Calculated properties

## cubic AuScBa2S6 (space group Fm-3m, cubic)
MS-PBEl results
electronic DOS in a window of about ±0.2 eV centered on the Fermi energy: 0.477 states/eV per atom

## tetragonal V2NbZrGe2 (space group P4mm, tetragonal)
PET-OMat-S (machine-learned potential) results
formation energy from the elements: -0.57 eV/atom

## monoclinic ZnPtSr2 (space group P2_1/m, monoclinic)
DFT-LDA results
computed bandgap energy: 0.00 eV

## orthorhombic SnCd2PbS4 (space group Pmmm, orthorhombic)
r2SCAN meta-GGA results
electronic DOS in a window of about ±0.2 eV centered on the Fermi energy: 0.143 states/eV per atom

## monoclinic Cd2Pb4TeSSe4 (space group C2, monoclinic), (100) in-plane biaxial strain of -0.8%
HSE06 hybrid DFT results
computed minimum direct band gap: 1.057 eV

## ilmenite CdSnO3 (space group R-3), -1% uniaxial strain along [11-20]
HSE06 hybrid DFT results
unit cell dimension a: 5.468 Å
lattice parameter c: 15.12 Å
mass density: 7.157 g/cc
average nearest-neighbour interatomic distance: 2.077 Å
distance from cadmium to the closest atom in its first coordination shell: 2.218 Å
distance from Cd to its farthest first-shell neighbor: 2.502 Å
measured: unstrained CdSnO3 (R-3): a = 5.453, c = 14.96 Å; unstrained CdSnO3 (perovskite type, Pnma): density = 7.615 g/cm³ (X-ray cell volume)

## monoclinic Be3Pb3S2Se4 (space group Cm, monoclinic)
HSE06 hybrid DFT results
computed minimum direct band gap: 2.042 eV

## tetragonal MoOBr4 (space group I4, tetragonal)
B3PW91 results
computed minimum direct band gap: 1.571 eV

## tetragonal AuCoBa2N (space group P4/mmm, tetragonal)
DFT-LDA results
remark: doubtful: it includes the strain energy of another functional's geometry
formation energy from the elements: -0.65 eV/atom

## Au4MnTe4 (space group I-42m)
PBEsol+SOC results
electronic DOS in a window of about ±0.2 eV centered on the Fermi energy: 0.451 states/eV per atom
largest local spin magnetic moment μ_spin: 3.958 μ_B
maximum on-site orbital magnetic moment (absolute value): 0.017 μ_B

## orthorhombic AlGaIn2N4 (space group Imm2, orthorhombic), (001) in-plane biaxial strain of -1%
SevenNet-l3i5 (machine-learned potential) results
strain energy E_s: 1.408 meV/atom
mean in-plane normal stress in the tension-positive convention: -1.669 GPa

## trigonal GaInNSb (space group P3m1, trigonal), under 6 GPa
r2SCAN meta-GGA results
volumetric strain: -9.716 %

## rhombohedral HfTi2CrN4 (space group R3m, rhombohedral)
MACE-MPA-0 (machine-learned potential) results
Hill-averaged shear modulus G_H: 128.4 GPa
Young's modulus E in the Hill approximation: 328.6 GPa
elastic tensor component C11: 419.5 GPa
elastic tensor component C12: 167.3 GPa
elastic tensor component C13: 166.0 GPa
elastic tensor component C33: 396.2 GPa

## cubic Hf4BC3 (space group Pm-3m, cubic), +2.4% strain applied along the [111] axis
r2SCAN meta-GGA results
cell volume per atom: 13.0 Å³ per atom

## Ge3SeTe2 (space group Immm)
r2SCAN meta-GGA results
cell volume per atom: 25.1 Å³ per atom

## Rb2ZnPo2 (space group Ibam)
r2SCAN meta-GGA results
electron band mass: 0.17 mₑ